According to B3LYP+SOC, AuC$_2$Cs [P4/mmm] has a volume of 32 Å³/atom.

At the r2SCAN+rVV10 level, AlBN$_2$ [Cm] (ε$_{biax}$ = +0.5% in the (010) plane) shows a volume of 9 Å³/atom.

According to r2SCAN+D3(BJ)+SOC, BaO$_8$S$_2$Sr [R-3] (under an applied pressure of 10 GPa) has a volume of 12 Å³/atom.

According to SCAN, Ba3MgO [Pm-3m] has a volume of 35 Å³/atom.

At the r2SCAN+D3(BJ) level, BaMgB2O5 [C2] (+1% biaxial strain in the (100) plane) shows a volume of 13 Å³/atom.

According to PET-OMAD-S (machine-learned potential), C$_4$HfSnZr$_2$ [P3m1] has a volume of 16 Å³/atom.

At the HSEsol level, CN$_2$TiV$_2$ [P-3m1] shows a volume of 9 Å³/atom.

According to r²SCAN, As$_2$BrO$_4$Sm [P4/mmm] has a volume of 15 Å³/atom.

At the GGA-PBEsol level, Ge$_2$PbSi [C2/m] (under uniaxial strain of +2% in the [010] direction) shows a volume of 26 Å³/atom.

At the r²SCAN level, P$_4$SiTl$_2$Zn [I-42m] shows a volume of 23 Å³/atom.

According to r2SCAN+D3(BJ), Al$_2$InS$_2$Se$_2$ [Cm] has a volume of 20 Å³/atom.

According to MS0, C$_3$Si$_2$Ti [P3m1] (under an applied pressure of 10 GPa) has a volume of 11 Å³/atom.

At the HSE level, Al$_3$AsBi$_3$Ga [P3m1] shows a volume of 30 Å³/atom.

At the r²SCAN level, Li2BaSrSb2 [P-3m1] shows a volume of 30 Å³/atom.

At the r²SCAN level, Be$_2$PSb$_3$Si$_2$ [C2] shows a volume of 22 Å³/atom.

At the rVV10 level, 2H-Se$_2$V [P6$_3$/mmc] shows a volume of 21 Å³/atom.

At the MS1 level, MoNiRu$_2$ [P-6m2] shows a volume of 13 Å³/atom.

At the MACE-MPA-0 (machine-learned potential) level, BaO$_6$Pt$_2$Zn [Amm2] shows a volume of 13 Å³/atom.

According to GGA-PBEsol, Ir$_6$NbW [P-6m2] has a volume of 14 Å³/atom.

At the SevenNet-0 (machine-learned potential) level, GeTiZr [Pmm2] shows a volume of 19 Å³/atom.

According to vdW-DF-cx, AsPSb$_2$Sc$_4$ [P2/m] has a volume of 22 Å³/atom.

At the HSE06+D3(BJ) level, Hf$_3$PtSe$_8$ [P-3m1] (ε$_{biax}$ = -1.6% in the (0001) plane) shows a volume of 22 Å³/atom.

At the r²SCAN level, NbTiB4 [P6/mmm] shows a volume of 9 Å³/atom.

In experiments on O3Pb2 (P21/c), the volume is 15.28 Å³/atom (diffraction). According to SevenNet-0 (machine-learned potential), O$_3$Pb$_2$ [P2$_1$/c] has a volume of 16 Å³/atom.